rhombohedral BiSc(BO3)2 (R-3, #148) by HSE06 => computed direct gap Eg^dir 5.29 eV, computed band gap in the presence of spin-orbit coupling 4.26 eV, crystal density 5.41 g/cc, signed distance to the hull of all other phases (positive above) 1 meV atom⁻¹
orthorhombic MgGa2SiN4 (Pmn21, #31) by HSE06 => computed direct gap Eg^dir 4.53 eV, computed band gap in the presence of spin-orbit coupling 4.45 eV
tetragonal Pr2MgO4 (I4/mmm, #139) by r²SCAN (remark: 4f levels left out) => computed direct gap Eg^dir 3.44 eV
monoclinic Sn2TeS (P21/m, #11) by HSE06 => computed direct gap Eg^dir 0.95 eV
orthorhombic CaSnTeO6 (Pna21, #33) by HSE06 => computed direct gap Eg^dir 3.89 eV
Lu2Mo3O12 (Pbcn) by HSE06 => computed direct gap Eg^dir 5.55 eV
Mo2O3(AsO4)2 (P4/n) by HSE06 => computed direct gap Eg^dir 3.45 eV, computed band gap in the presence of spin-orbit coupling 3.44 eV
cristobalite-like GeSe2 (I-42d, #122) by r²SCAN+rVV10 => computed direct gap Eg^dir 2.17 eV; vs experiment: GeSe2 (P21/c): band gap 2.5 eV (crystalline)
orthorhombic GaAlN2 (Pna21, #33) by HSE06 => computed direct gap Eg^dir 4.44 eV
RbMg6(BF4)F12 (P21/m) by HSE06 => computed direct gap Eg^dir 9.05 eV
Zn4Ta2O9 (C2/c) by HSE06 => computed direct gap Eg^dir 5.24 eV
rhombohedral MgAl2MoTe2S4 (R3m, #160) by HSE06 => computed direct gap Eg^dir 1.26 eV, computed band gap in the presence of spin-orbit coupling 1.03 eV
trigonal RaZn3Se4 (P3121, #152) by HSE06 => computed direct gap Eg^dir 2.22 eV, computed band gap in the presence of spin-orbit coupling 2.07 eV
triclinic Na3LiW4Mo2Se8 (P-1, #2) by r²SCANh => computed direct gap Eg^dir 1.84 eV, computed band gap in the presence of spin-orbit coupling 1.71 eV, crystal density 7.47 g/cc, signed distance to the hull of all other phases (positive above) 47 meV atom⁻¹
cubic ThPtGe (F-43m, #216) by HSE06 => computed direct gap Eg^dir 0.87 eV, computed band gap in the presence of spin-orbit coupling 0.55 eV
monoclinic TlBi11In20O48 (C2, #5) by r²SCANh => computed direct gap Eg^dir 3.00 eV, computed band gap in the presence of spin-orbit coupling 2.83 eV, crystal density 7.87 g/cc, signed distance to the hull of all other phases (positive above) 113 meV atom⁻¹
tetragonal Nb4Pt4In3Ga (I-42m, #121) by r²SCAN+rVV10 => computed direct gap Eg^dir 0.66 eV
monoclinic Ba5Sr3Ca8Si8 (Pm, #6) by HSE06 => computed direct gap Eg^dir 0.69 eV, computed band gap in the presence of spin-orbit coupling 0.69 eV
orthorhombic InAlP2 (Pna21, #33) by HSE06 => computed direct gap Eg^dir 2.53 eV, computed band gap in the presence of spin-orbit coupling 2.49 eV; vs experiment: Al0.5In0.5P (alloy, F-43m): smallest direct gap 2.61 eV (film, 6e+17 carriers per cm³, p-type cladding layer in laser structure, photoreflectance); In0.5Al0.5P (zincblende random alloy, F-43m): smallest direct gap 2.6 eV (film, low-temperature optical absorption)
cubic Y3Al2B3O12 (Ia-3d, #230) by HSE06 => computed direct gap Eg^dir 4.62 eV
orthorhombic CaLuScO4 (Pnma, #62) by PBE0 => computed direct gap Eg^dir 6.11 eV, computed band gap in the presence of spin-orbit coupling 6.10 eV, crystal density 6.20 g/cc, signed distance to the hull of all other phases (positive above) 21 meV atom⁻¹
rhombohedral HoInTe2 (R-3m, #166) by HSE06 (remark: 4f levels left out) => computed direct gap Eg^dir 1.31 eV
scheelite-type ZrSiO4 by r²SCAN => computed direct gap Eg^dir 4.83 eV
monoclinic CrV5F24 (P2, #3) by HSE06 => computed direct gap Eg^dir 2.68 eV